[SevenNet-0 (machine-learned potential)] CuZn3Co4V4 [I4mm, tetragonal]: lowest zone-centre optic mode frequency (negative when imaginary) = 66.42 cm-1
[HSE06+BSE] C2H8ClNOGe [P-1, triclinic], pressurized to 3 GPa: lowest direct exciton binding energy = 1.164 eV, photon energy of the first optically allowed exciton resonance = 4.568 eV, n(589 nm) with excitonic effects = 1.840
[HSE12s] Mn3CrMo2 [R-3m, rhombohedral]: calculated bandgap energy = 0.00 eV
[r²SCAN] HfMnPtRh [F-43m]: E_f = -0.88 eV per atom
[PBEsol] Sr5Bi2OSe [P4/mmm]: E_f = -1.61 eV per atom
[TM] Nb10Si7 [P-31m, trigonal]: cell volume per atom = 15.8 Å^3/atom
[r²SCAN] IrRu4V5 [P4/mmm, tetragonal]: density of states within about 0.2 eV of the Fermi energy = 1.281 states/eV per atom
[r²SCAN] wurtzite CdTe [P63mc, hexagonal], -0.8% biaxial strain parallel to (10-10): calculated bandgap energy = 1.21 eV; vs experimental value: CdTe (P63mc): band gap = 1.47 eV (film, UV-Vis absorption)
[rMS-RPBEl] NiNa2S2 [Ibam, orthorhombic] (remark: not the ground state): density of states within about 0.2 eV of the Fermi energy = 0.521 states/eV per atom, spin polarization near EF = -28.06 %, largest atomic spin magnetic moment = 1.210 μ_B
[r²SCAN] modified spinel Mg2SiO4, pressurized to 10 GPa: median photon energy of the optical transitions = 14.02 eV
[PBEsol] Au2Ag2Ga [P4/mbm], -2% uniaxial strain along [110]: density of states within about 0.2 eV of the Fermi energy = 0.319 states/eV per atom, uniaxial stress σ (positive in tension) = -1.968 GPa
[r²SCAN] Ni4PdCo2Ru [P-4m2, tetragonal] (remark: doubtful): E_f = 0.05 eV per atom
[LDA] B2 TiNi [Pm-3m]: density of states within about 0.2 eV of the Fermi energy = 1.373 states/eV per atom, mean magnitude of the group velocity on the Fermi surface = 3.501 10⁵ m/s
[mTASK] Sb4Se3Te3 [R-3m]: harmonic average of the effective mass of holes over crystal directions = 0.146 m0
[r²SCAN+rVV10] beta-PbO [Pbcm], +3.6% biaxial strain in the (100) plane, other dimensions held: average nearest-neighbor distance ⟨dNN⟩ = 2.228 Å, smallest first-neighbour distance of oxygen = 2.228 Å, distance from O to its farthest first-shell neighbor = 2.540 Å
[HSE06+D3(BJ)] NS2 [P42nm, tetragonal], pressurized to 8 GPa: calculated bandgap energy = 1.42 eV
[HSE06] SnBa [R-3m, rhombohedral]: calculated bandgap energy = 0.00 eV
[r²SCAN] Sc6WO12 [R-3], -1% uniaxial strain along [1-100]: harmonic average of the effective mass of holes over crystal directions = 1.144 m0, strain-induced change in total energy = 0.716 meV atom⁻¹, uniaxial stress σ (positive in tension) = -1.811 GPa
[r²SCAN] CrNa3H6 [C2/m, monoclinic]: magnetic moment per atom = 0.30 μB/atom
[HSE06] gamma-PbGe4O9: cell volume per atom = 12.8 Å^3/atom; vs experimental value: volume = 12.59 Å³/atom (diffraction)
[HLE16] Ca3PClBr2 [P4/mmm], on the lattice of Ca3AsClBr2: harmonic average of the effective mass of holes over crystal directions = 0.643 m0
[rVV10] C18H10Br2N2O4 [P21/c, monoclinic], pressurized to 2 GPa (remark: doubtful: the cell's symmetry or starting geometry may have kept it from a lower structure; without LO-TO splitting): ω_max(Γ) = 3180 cm-1
[HSE06] AlFe4CuTe8 [P-42m, tetragonal] (remark: not the ground state): largest atomic spin magnetic moment = 3.227 μ_B
[GFN1-xTB (tight binding)] Nb3SnS5Se3 [P3m1], at 1.5 GPa: cell volume per atom = 16.7 Å^3/atom
[PBEsol] FeLa2Ge4 [Amm2, orthorhombic]: density of states within about 0.2 eV of the Fermi energy = 0.656 states/eV per atom, spin polarization near EF = -22.57 %, largest atomic spin magnetic moment = 1.362 μ_B
[rev-vdW-DF2] MoS2 [Pa-3, cubic], pressurized to 2 GPa (remark: doubtful): spin polarization near EF = 6.89 %
[PET-MAD-S 1.6 (machine-learned potential)] CdCl2, 2D form: average in-plane Young's modulus Y2D = 27.40 N/m
[HSE06] ZnH12TeO9 [R3, rhombohedral]: conduction-band effective mass = 1.67 m0
[r²SCAN] Sn4CoRuCa2 [Amm2, orthorhombic], +1.5% biaxial strain parallel to (001): strain-induced change in total energy = 5.314 meV atom⁻¹, half-trace of the in-plane stress tensor (compression negative) = 2.547 GPa
[r²SCAN] Zn8PbHgSe6Te4 [C2, monoclinic]: E_f = -0.60 eV per atom
[r²SCAN+rVV10] Ge2Ga2Te5 [P-3m1, trigonal], +0.5% biaxial strain parallel to (0001): lattice constant a = 4.104 Å, cell length c = 16.67 Å, mass per unit volume = 6.300 g/cm3, average nearest-neighbor distance ⟨dNN⟩ = 2.820 Å, smallest first-neighbour distance of germanium = 2.887 Å, distance from Ge to its farthest first-shell neighbor = 2.951 Å
[rVV10] MnCoZn2 [P4/mmm]: local orbital moment on the most magnetic species = 0.018 μ_B